MgTi4O8 (F-43m), (001) surface, 4.2 Å film / HISS (remark: doubtful) / calculated smallest direct gap 0.557 eV
CaMgP (I4/mmm), (100) surface, 4.1 Å film / r2SCAN+D4 / calculated smallest direct gap 0.584 eV
Ba2BiNbO6(010) surface (C2/m), 9.0-Å-thick slab / HISS / calculated smallest direct gap 1.968 eV [experiment: Ba2BiNbO6 (double perovskite, R-3): smallest direct gap 3.24 eV (film, UV-vis transmission and reflection)]
Pb3Sn3S2Se4 (P-3m1) / HSE06 / calculated smallest direct gap 0.182 eV
CuInS2 (R3m), (11-20) surface, 9.7 Å film / N12-SX / calculated smallest direct gap 0.986 eV [experiment: bulk CuInS2 (I-42d): band gap 1.56 eV (powder, optical transmission)]
HCdOF, (010) film, about 11 Å thick (on the ordered crystal's own axes) / N12-SX / calculated smallest direct gap 3.944 eV
BaScAuTe3(110) surface (Cmcm), 8.3-Å-thick slab / HSEsol / calculated smallest direct gap 1.878 eV
ScTlGeBr6(11-20) surface (P312), 7.0-Å-thick slab / r2SCAN / calculated smallest direct gap 3.275 eV
Ba2AuP(11-20) surface (R-3m), 9.3-Å-thick slab / HSEsol+SOC / calculated smallest direct gap 1.026 eV
CaBe2N2(100) surface (I4/mcm), 5.5-Å-thick slab / PBEsol / calculated smallest direct gap 1.790 eV
GaAlSSe2(010) surface (Cc), 5.7-Å-thick slab / HSE12s+SOC / calculated smallest direct gap 2.641 eV
P4N6O (Pnnm) / PBEsol / calculated smallest direct gap 4.672 eV
Ba2CaS3 (Immm) / GW (G₀W₀@r2SCAN) / calculated smallest direct gap 3.834 eV
Rb2KTcO4 (I-4) / HSE06 / calculated smallest direct gap 2.637 eV
FeSbSe (P21/c) / HISS / calculated smallest direct gap 1.420 eV
monoclinic zirconium oxide(110) surface (P2_1/c), 7.3-Å-thick slab / HISS / calculated smallest direct gap 6.187 eV [experiment: bulk ZrO2 (monoclinic, P21/c): smallest direct gap 5.3 eV (electron energy loss spectroscopy)]